[PET-OMAD-S (machine-learned potential)] Si6C5Ge [Cm, #8], (010)-plane biaxial strain: -1.5%: mean atomic volume = 11 Å³/atom
[PBE+D3(BJ)] CaNTe3 [R-3]: mean atomic volume = 28 Å³/atom
[DFT (r2SCAN)] palladium silicide Pd2Si [I4/mmm, #139]: mean atomic volume = 15 Å³/atom; vs lab value: Pd2Si (P-62m): volume 13.94 Å³/atom (diffraction)
[PBE+D3(BJ)] vanadium platinum selenide VPt3Se8 [P-3m1, #164], -2% uniaxial deformation along [1-100]: mean atomic volume = 20 Å³/atom
[PET-OMat-S (machine-learned potential)] Ga2NP [P3m1]: mean atomic volume = 16 Å³/atom
[DFT-PBEsol] lanthanum scandium aluminum oxide LaScAl2O6 [I-42m, #121]: mean atomic volume = 10 Å³/atom
[DFT-PBEsol] BaTi2HfO6 [R32], at 9 GPa: mean atomic volume = 11 Å³/atom
[PET-MAD-S 1.6 (machine-learned potential)] Ta5VC6 [Pmmm]: mean atomic volume = 11 Å³/atom
[SevenNet-0 (machine-learned potential)] titanium vanadium oxide TiV3O8 [Cmmm, #65]: mean atomic volume = 10 Å³/atom
[PET-OMat-S (machine-learned potential)] scandium indium nitride Sc3InN4 [C2/m, #12]: mean atomic volume = 12 Å³/atom
[CHGNet 0.3.0 (machine-learned potential)] hafnium tin telluride HfSnTe4 [I-4, #82]: mean atomic volume = 42 Å³/atom
[DFT-PBE] Al2TaNbN4O2 [P1, #1], (001)-plane biaxial strain: -1%: mean atomic volume = 16 Å³/atom